Within GGA-PBE, an atomically thin sheet of ordered PbTe0.75Se0.25 is found to have a computed smallest direct gap of 1.163 eV.

Within HSE06@PBE, YInAlN3 in Imm2, No. 44 (at 8 GPa) is found to have a computed smallest direct gap of 2.696 eV.

Within HSE06@PBE, an atomically thin sheet of SnSb2Te4 is found to have a computed smallest direct gap of 1.039 eV.

Within HSE06@PBE, CaCNP in R3m, No. 160 is found to have a computed smallest direct gap of 2.717 eV.

GeHf5N8 in R-3m, No. 166 was studied in PBE0@PBE, where its computed smallest direct gap equals 2.615 eV.

ordered AlSe0.5S0.5 in R3m, No. 160 (on the lattice of Ga2SeS) was studied in PBE+D3(BJ), where its computed smallest direct gap equals 1.978 eV.

Ca3BN3 in P4/mmm, No. 123 (+0.75% uniaxial strain along [100]) was studied in DFT-LDA, where its computed smallest direct gap equals 0.499 eV.

Within GW (G₀W₀@PBE), wurtzite ZnO in P63mc is found to have a computed smallest direct gap of 1.761 eV. Experimentally, it has a band gap of 3.2 eV (wurtzite).

Within HSE, YAgOS in I-4m2, No. 119 is found to have a computed smallest direct gap of 2.270 eV.

Within PBE0@PBE, HfSi2N4 in Cc, No. 9 (-2.4% uniaxial strain along [100]) is found to have a computed smallest direct gap of 3.992 eV.

RuIn3 in P42/mnm (+3% uniaxial strain along [110]) was studied in DFT-LDA (remark: doubtful: the gap is so narrow that the bands may be crossed or inverted), where its computed smallest direct gap equals 0.382 eV.

SiO2 in P6322 (-1.2% biaxial strain in the (10-10) plane) was studied in DFT-LDA, where its computed smallest direct gap equals 6.377 eV. Experiment gives unstrained SiO2 (P42/mnm) an optical gap of 8.75 eV (single crystal, 290 K, optical absorption threshold).